Computed values

When Sc3MoO6 (R-3) is calculated with r²SCAN, the computed widest gap near the Fermi level is 1.550 eV and the computed gap between filled and empty levels is 1.550 eV.

We ran HSE on Mg8HfZr3Pb4 (I4/mmm) and found that its density of states within about 0.4 eV of the Fermi level is 0.383 states/eV per atom and its energy of mixing from Mg2HfPb and Mg2ZrPb in the P4/mmm structure is -0.693 meV/atom.

When a (10-10)-oriented CoSb2O6 surface (P-31m) (9.0 Å thin film) is calculated with HLE16 (remark: not the ground state), the largest spin moment on one atom is 2.641 μB.

When a 2D sheet of InSiTe3 is calculated with r²SCAN, the electron affinity is 4.40 eV.

We ran LDA on a vanadium dopant on a Ti site in HfZr2TiS8 (P3m1) (site fraction 1/4) and found that its net spin moment of the cell is 1 μB and its largest spin moment on one atom is 0.998 μB.

When YbCeSe3 (Cmcm) is calculated with BEEF-vdW, the density of states within about 0.2 eV of the Fermi level is 2.273 states/eV per atom.

We ran r²SCAN on the neutral point defect Pt_i in Ba6PtAu2Zn (R3) (30 atoms per supercell) and found that its largest shift of a host atom is 0.225 Å.

We ran r²SCAN on a neutral Cd-on-Zn antisite (site 2 of 2) in Mg3CdZn2Se6 (Cm) (36-atom cell, from the pure elements) and found that its defect formation energy is 0.10 eV.

We ran r2SCAN+rVV10 on Ge4Zn2O4Br3Cl (P1) and found that its mean distance from Br to its 2 nearest neighbours is 2.594 Å.

We ran HSE on the point defect As_Se in a sheet of Bi2S2Se (site fraction 1/7) (remark: doubtful: it includes the strain energy of another functional's geometry) and found that its substitution energy is 2.03 eV.

When a (10-10)-oriented HfMoSi surface (P-62m) (12.1 Å thin film) is calculated with HSEsol (remark: doubtful: it includes the strain energy of another functional's geometry), the surface energy is 2.67 J/m2.

We ran optB88-vdW on the neutral point defect Rh_i in Zr2TiRh3 (Immm) (36 atoms per supercell, pure elements as reference) (remark: doubtful: it includes the strain energy of another functional's geometry) and found that its defect formation energy is 3.29 eV.

We ran HSE on the neutral point defect V_Sn in Cu2SnS2Se (Cm) (36 atoms per supercell) and found that its computed widest gap near the Fermi level is 0.468 eV and its computed gap between filled and empty levels is 0.000 eV.

When a (101)-oriented ZrNbN surface (P4/nmm) (9.1 Å thin film) is calculated with GGA-PBEsol, the density of states within about 0.2 eV of the Fermi level is 0.880 states/eV per atom.

We ran r²SCAN on MoNi3 (Pm-3n) and found that its lattice constant a is 4.547 Å.

When Nb4GaGe (P4/mcc) is calculated with GGA-PBEsol, the lowest optical phonon at the zone centre (negative if imaginary) is 107.8 cm⁻¹.

We ran rev-vdW-DF2 on the neutral point defect Ti_Al (next to 8 Al and 4 Mo) in Ti2MoAl5 (P4/mmm) (32 atoms per supercell) and found that its density of states within about 0.4 eV of the Fermi level is 0.700 states/eV per atom.

We ran HISS on a (101)-oriented alpha-cristobalite GeO2 surface (P41212) (12.3 Å thin film) and found that its computed smallest direct gap is 6.150 eV. In experiments on bulk GeO2 (rutile, P42/mnm), the band gap is 4.6 eV (single crystal, spectroscopic ellipsometry).

We ran GGA-PBEsol on the point defect Nb_Hf (site 3 of 3) in Hf5TiN6 (P-6m2) (site fraction 1/20) and found that its density of states within about 0.4 eV of the Fermi level is 0.261 states/eV per atom.

We ran r²SCAN on the point defect Hf_Al in NiAl2O4 (I41/amd) (site fraction 1/8) (remark: doubtful: the cell isn't fully relaxed) and found that its substitution energy is -1.88 eV.

We ran LDA on a (11-20)-oriented In3Ga2As2Sb3 surface (R3m) (6.6 Å thin film) and found that its computed smallest direct gap is 0.508 eV.

When the (010) surface of CaCuBi (Pnma) (9.2 Å film) is calculated with r²SCAN, the computed band gap is 0.38 eV.

When the point defect P_Ge (site 9 of 12) in SnGe12Si3 (Pm) (site fraction 1/24) is calculated with MACE-MPA-0 (machine-learned potential), the substitution energy is -0.01 eV.

We ran HSE on YTi2Rh3 (P4/mmm) and found that its density of states within about 0.2 eV of the Fermi level is 0.359 states/eV per atom.

When the neutral point defect V_Y (next to 6 Al and 1 Pt) in Y4PtAl3 (Pmm2) (32 atoms per supercell, pure elements as reference) is calculated with r²SCAN, the defect formation energy is 2.82 eV.

When MnPdTe2 (R3m) is calculated with r2SCAN+rVV10, the energy of formation is -0.38 eV/atom.

When a (11-20)-oriented Ca2Cu2AsSb surface (P-6m2) (4.3 Å thin film) is calculated with r2SCAN+rVV10, the electron affinity is 3.03 eV.

When a (10-10)-oriented CrIr2 surface (P-62m) (6.2 Å thin film) is calculated with GGA-PBEsol, the net moment is 0.40 μB/atom.

We ran r2SCAN+rVV10 on the point defect Ca_Cd in zincblende CdS (F-43m) (site fraction 1/16) and found that its computed widest gap near the Fermi level is 1.662 eV and its computed gap between filled and empty levels is 1.662 eV. Measurements on undoped CdS (sphalerite, F-43m) find a band gap of 2.4 eV.

When a (010)-oriented Ti3Ir2NiInAl2 surface (Amm2) (18.7 Å thin film) is calculated with GGA-PBEsol, the density of states within about 0.2 eV of the Fermi level is 0.674 states/eV per atom.

We ran SCAN+rVV10 on a (101)-oriented NbPd surface (P4/mmm) (9.2 Å thin film) (remark: doubtful) and found that its density of states within about 0.2 eV of the Fermi level is 0.915 states/eV per atom.

We ran GGA-PBEsol on Cu2ZrTe3 (C2/m) and found that its volume is 24.0 Å³/atom.